Computed values

crystal & space group & functional & remark & largest atomic spin magnetic moment [Bohr magnetons] & measured \\
\hline
Ba2MnZn2F10 & C2/m & PBE+U & - & 4.670 & - \\
CrSbO₂F₂ & C2/c & DFT (r2SCAN) & - & 2.840 & - \\
BaFe₇O₉ & Pmm2 & PBE+U & - & 4.200 & - \\
Tl₂Fe₂Ge₂O₇ & Ama2 & PBE+U & - & 3.720 & - \\
MnP-type FeAs & - & DFT-PBEsol & - & 1.075 & ordered moment = 0.5 μB (MnP type, for Fe, double-helical magnetic order) \\
CdNiF₄ & P4/mmm & DFT (LDA) & not the ground state & 1.616 & - \\
Cu₂SbNi₃O₈ & P6₃mc & DFT (r2SCAN) & - & 1.490 & - \\
EuFe₂As₂ & I4/mmm & DFT (r2SCAN) & - & 6.462 & ordered moment = 6.8 μB (for Eu, in the orthorhombic phase that it takes on cooling) \\
GdFeCo₃C & P6/mmm & PBE+U & - & 6.990 & - \\
spinel MnNi₂O₄ & - & PBE+U & - & 3.960 & - \\
KNa₂Mn₂F₇ & I4/mmm & DFT (r2SCAN) & - & 4.580 & - \\
Hf₂NbTiO₈ & Pmm2 & DFT (LDA) & - & 0.340 & - \\